1. SnGe3S4Se4 (P222): HSE06+D3(BJ) calculated bandgap energy 2.26 eV
2. MoCrCN (P3m1): BEEF-vdW calculated bandgap energy 0.00 eV
3. In₃AlAs₄ (P4̄3m): PBEsol+D3(BJ) calculated bandgap energy 0.15 eV
4. Au₄Pd₃ (Immm), (010) slab, 9.8 Å thin film: r2SCAN+SOC calculated bandgap energy 0.00 eV
5. Pd₂IrLa₃Mg₃ (P6̄2m), (101̄0) slab, 19.4 Å thin film: vdW-DF-C09 calculated bandgap energy 0.00 eV
6. AgNa₂PO₄ (I4̄2m), (100) slab, 4.8 Å thin film: HSE06 hybrid DFT calculated bandgap energy 4.23 eV
7. Ag₅La₄Ca (P4/mmm), (110) slab, 5.2 Å thin film: HSE06 hybrid DFT calculated bandgap energy 0.00 eV
8. Ti₂PS₂ (R3̄m), sheet, 1L: r2SCAN+D3(BJ) calculated bandgap energy 0.00 eV
9. InRu₂Y₃ (P4/mmm): HSE06 hybrid DFT calculated bandgap energy 0.00 eV
10. IrTiO₄ (I4₁md), (110) slab, 4.6 Å thin film: HSE12s calculated bandgap energy 0.00 eV
11. zircon-type ScVO4 (I41/amd), (110) surface, 12.0 Å film: HSE06 hybrid DFT calculated bandgap energy 4.09 eV; vs experiment: bulk ScVO4 (I41/amd): optical gap = 3.49 eV (77 K, lowest band of the luminescence excitation spectrum)
12. Li2Ba2PSb (P-6m2), (11-20) surface, 4.7 Å film: HSE06 hybrid DFT calculated bandgap energy 1.20 eV